formula  symmetry  system  functional  remark  result  lab value
IrNaF6  R-3  under uniaxial strain of +1.5% in the [1-100] direction  DFT-r2SCAN  doubtful: the cells may be in different spin or electronic states, so their differences needn't come from the stated change  maximum local spin moment 1.065 Bohr magnetons; strain energy per atom -10.73 meV atom⁻¹  -
CuGeF6  P-1  biaxially strained by -1.5% in the (001) plane, cell otherwise fixed  r2SCAN+rVV10  -  maximum local spin moment 0.822 Bohr magnetons  -
FeEu2H6  Fm-3m  biaxial ε_∥ = -1%, (001) plane  PBEsol+SOC  -  maximum local spin moment 6.504 Bohr magnetons; largest magnitude of the atomic orbital moment μ_L 0.397 Bohr magnetons  -
cubic manganese hexafluorozirconate  -  -  TPSS  -  maximum local spin moment 4.629 Bohr magnetons  -
CuSiO3  Pmma  -  DFT (LDA)  not the ground state  maximum local spin moment 0.645 Bohr magnetons  -
ZrNiF6  Fm-3m  biaxial ε_∥ = +0.75%, (001) plane  DFT-r2SCAN  -  maximum local spin moment 1.785 Bohr magnetons; strain energy per atom 1.330 meV atom⁻¹; average in-plane stress (σ_xx + σ_yy)/2 (tensile > 0) 1.738 GPa  -
Eu3Sn2Se2Te3  R3m  -  HISS  -  maximum local spin moment 6.952 Bohr magnetons  -
PtMnSe4  P-1  -  optB88-vdW+U  -  maximum local spin moment 3.867 Bohr magnetons  -
FeTaO4  I-4m2  -  DFT-r2SCAN  -  maximum local spin moment 3.952 Bohr magnetons  FeTaO4 (P42/mnm): ordered moment = 2.96 μB (for Fe, 77 K)
Ga3GdO6  R3  under uniaxial strain of +1.2% in the [0001] direction  MGGAC  -  maximum local spin moment 6.794 Bohr magnetons  -
NiCu2SiO4  P2/m  under uniaxial strain of -1.6% in the [001] direction  LAK  -  maximum local spin moment 1.647 Bohr magnetons  -
RuBa2BO6  Fm-3m  -  DFT-HSE06  not the ground state  maximum local spin moment 1.702 Bohr magnetons  -
nickel oxide (NiO)  R-3m  -  DFT (LDA)  -  maximum local spin moment 1.200 Bohr magnetons  ordered moment = 1.8 μB (NaCl type, rhombohedrally distorted, for Ni)
MgNiO2  Pmmm  -  DD-r2SCANH  -  maximum local spin moment 1.643 Bohr magnetons  -
WMoOF8  Cm  -  vdW-DF-C09  -  maximum local spin moment 1.171 Bohr magnetons  -
double perovskite barium manganese tungstate  Fm-3m  -  HSE12s  not the ground state  maximum local spin moment 4.482 Bohr magnetons  ordered moment = 4.5 μB (cubic double perovskite, for Mn, 2 K, neutron powder diffraction)